## Ga6Sb4O15 in P6_3mc
DFT (r2SCAN) results
volume per atom: 13.6 A^3/atom

## BeMg15Ge16Sb31P in P1
HSEsol results
volume per atom: 29.9 A^3/atom

## delta-WN in P-6m2
DFT (r2SCAN) results
volume per atom: 10.2 A^3/atom
measured: volume 10.23 Å³/atom (diffraction)

## Mg2Al4C4H in P3m1, without spin polarization
DFT (r2SCAN) results
volume per atom: 10.9 A^3/atom

## Au14Pd2Ta3Ti9C8 in P-3m1
DFT (r2SCAN) results
volume per atom: 14.5 A^3/atom

## ScAgBaSe3 in Cmcm
DFT (r2SCAN) results
volume per atom: 25.6 A^3/atom

## Fe5Nb4Si3 in R-3m
DFT (r2SCAN) results
volume per atom: 13.4 A^3/atom

## Al3CoO6 in Cm
DFT (r2SCAN) results
volume per atom: 9.3 A^3/atom